Simulation summary

PET-OMAD-S+D3(BJ) (machine-learned potential) run on Cs2Ca2Br3Cl3 in P-6m2, hexagonal, superlattice, 1/1 stacking finished: enthalpy of formation = -2.32 eV/atom
DFT (LDA) run on tin disulfide (SnS2), two-dimensional crystal finished: CBM depth below vacuum = 5.40 eV
AM05 run on hafnium silicate (HfSiO4) in Cmmm, orthorhombic finished: volume per atom = 10.1 A^3/atom [expt.: HfSiO4 (I41/amd): volume = 10.73 Å³/atom (diffraction)]
DFT (r2SCAN) run on CsRbSe in P4/nmm, tetragonal, superlattice, 1/1 stacking finished: enthalpy of formation = -1.27 eV/atom
DFT (PBE) run on Al2MnNi in P4/mmm, tetragonal finished: enthalpy of formation = -0.48 eV/atom
DFT (r2SCAN) run on Li2Al3Ag3 in Pmmm, 1 + 1 superlattice finished: volume per atom = 15.7 A^3/atom
rVV10 run on TiGaAl2Sb4 in P-4m2, tetragonal finished: largest local magnetic moment (spin contribution) = 0.814 μ_B
DFT (PBE) run on CoPd2Ni2 in R3m finished: density of states within about 0.4 eV of the Fermi energy = 1.279 states/eV per atom, spin polarization P close to the Fermi level = -64.41 %, largest local magnetic moment (spin contribution) = 1.917 μ_B
DFT (PBE) run on NaAgTe in P4/nmm, tetragonal finished: enthalpy of formation = -0.55 eV/atom
DFT (LDA) run on In2AlNSb2 in I-4m2, tetragonal finished: volume per atom = 25.0 A^3/atom
PET-MAD-S 1.6+D3(BJ) (machine-learned potential) run on NaBiTeSe in P3m1, trigonal, superlattice, 1/1 stacking finished: enthalpy of formation = -0.52 eV/atom
DFT (PBEsol) run on CrSiMo2N4 in P-6m2, 1 + 1 superlattice finished: volume per atom = 8.9 A^3/atom
DFT (PBE) run on CdMgZn2Se2S2 in Cmm2, 1 + 1 superlattice finished: volume per atom = 24.0 A^3/atom
PBE+D3 run on Ga2TeSe, sheet, two layers, turned 180°, Se over a hollow finished: calculated minimum direct energy gap = 1.063 eV
MACE-MPA-0 (machine-learned potential) run on BaSrZr2O6 in P4/mmm, tetragonal, superlattice, 1/1 stacking finished: enthalpy of formation = -3.36 eV/atom
PET-OMAD-S (machine-learned potential) run on BaLaAl2Si2 in P6/mmm, hexagonal, superlattice, 2/2 stacking finished: volume per atom = 25.0 A^3/atom
DFT (r2SCAN) run on Pb4GeCSn2 in P3m1, trigonal, superlattice, 1/1 stacking finished: mass density = 7.534 g cm⁻³, mean NN distance = 2.589 Å, cell parameter a = 4.398 Å, unit-cell edge length c = 15.14 Å, average distance from Ge to its 4 nearest neighbors = 2.698 Å, average distance from C to its 4 nearest neighbors = 2.487 Å
PBE+D3(BJ) run on VTeSe, two-dimensional crystal (remark: doubtful) finished: ionization energy = 4.87 eV
DFT (PBE) run on CsRbSn2Br6 in P4/mmm, tetragonal, superlattice, 1/1 stacking finished: enthalpy of formation = -1.31 eV/atom
DFT (PBE) run on TiNbC in P3m1, trigonal finished: enthalpy of formation = -0.59 eV/atom
PET-OMat-S (machine-learned potential) run on HfTiGe2Si2 in F222, orthorhombic, superlattice, 1/1 stacking finished: Hill shear modulus = 84.16 GPa, isotropic Young's modulus in the Voigt–Reuss–Hill (VRH) scheme = 204.9 GPa, max. Γ phonon freq. (computed cell) = 316.3 cm-1
DFT (r2SCAN) run on LaPd2Sb2 in P4/nmm, tetragonal (remark: doubtful: it includes the strain energy of another functional's geometry) finished: enthalpy of formation = -0.97 eV/atom
DFT (r2SCAN) run on ZrCrCN in P3m1, trigonal (remark: doubtful: it includes the strain energy of another functional's geometry) finished: enthalpy of formation = -0.49 eV/atom
DFT (PBEsol) run on LiMg in P-3m1, trigonal, superlattice, 4/4 stacking finished: mass density = 1.212 g cm⁻³, cell parameter a = 3.138 Å, unit-cell edge length c = 20.09 Å, average distance from Mg to its 12 nearest neighbors = 3.133 Å